rev-vdW-DF2 predicts that a 2D slab of Sb<sub>2</sub>Se<sub>2</sub>Te (strained +1.5% along both in-plane axes) (remark: without LO-TO splitting) has a top zone-centre optical mode of 185 1/cm.

SevenNet-0 (machine-learned potential) predicts that rhombohedral Sr<sub>3</sub>LaSi<sub>8</sub> in R32 has a ΔH<sub>f</sub> of -0.4 eV per atom.

SevenNet-l3i5 (machine-learned potential) gives trigonal ordered MoGe<sub>0.5</sub>Sn<sub>0.5</sub> in P3m1 an average volume per atom of 21 Å3/atom.

DFT (PBE) predicts that eta-diiron carbide (ferromagnetic (100) sheets with alternating magnetization) (remark: doubtful: it includes the strain energy of another functional's geometry) has an E − E<sub>FM</sub> (reference started ferromagnetic) of 194.6 meV per Fe atom.

r2SCAN meta-GGA predicts that monoclinic HfTi<sub>2</sub>VO<sub>8</sub> in Pm (uniaxially strained by +0.8% along [100]) has a lattice constant a of 4.651 Å, a b of 3.040 Å, a lattice parameter c of 9.200 Å, a D<sub>calc</sub> of 5.785 g cm⁻³, an avg. NN distance r<sub>NN</sub> of 1.918 Å and a shortest O–neighbor distance in the first coordination shell of 1.799 Å.

TPSS gives orthorhombic ScPb<sub>2</sub>NbO<sub>6</sub> in Amm2 a direction-averaged hole mass m<sub>h</sub> (harmonic mean) of 0.600 m_0.

PET-OMat-S (machine-learned potential) predicts that tetragonal PdNi<sub>9</sub>Al<sub>2</sub> in P4/mmm (-3% (001) biaxial strain, out-of-plane dimension fixed) has an energy difference ΔE with respect to the unstrained lattice of 28.52 meV atom⁻¹ and a mean in-plane stress (negative in compression) of -14.53 GPa.

WC gives monoclinic ordered Cd<sub>0.25</sub>Zn<sub>0.75</sub>O in Cm (P1-type order, 46% pairs of dissimilar atoms) a ΔH<sub>f</sub> of -1.4 eV per atom.

SevenNet-l3i5 (machine-learned potential) predicts that CrF3 in R-3c (+3.6% biaxial strain in the (0001) plane, other dimensions held) has an energy difference ΔE with respect to the unstrained lattice of 5.847 meV atom⁻¹ and a mean in-plane stress (negative in compression) of 2.013 GPa.

PET-OMat-S+D3(BJ) (machine-learned potential) predicts that cubic Yb<sub>2</sub>Ti<sub>2</sub>O<sub>7</sub> (ytterbium dititanate) in Fd-3m (+3% (001) biaxial strain) has an average volume per atom of 12 Å3/atom. Experimentally, unstrained Yb2Ti2O7 (Fd-3m) has a volume of 11.48 Å³/atom (293 K, diffraction).

r2SCAN meta-GGA gives CaMg2As2 in P-3m1 a D<sub>calc</sub> of 3.401 g cm⁻³, an avg. NN distance r<sub>NN</sub> of 2.728 Å, a lattice constant a of 4.345 Å, a lattice parameter c of 7.122 Å and a mean bond length between the As site and its 7 nearest neighbours of 2.841 Å. As measured, it has a density of 3.4 g/cm³ (Al2CaSi2 type, X-ray density) and a = 4.34, c = 7.13 Å (CaAl2Si2 type, trigonal, literature diffraction).

PBE0@PBE gives trigonal YLuO<sub>3</sub> in P3m1 (-3% (0001) biaxial strain, out-of-plane dimension fixed) a computed bandgap of 7.0 eV.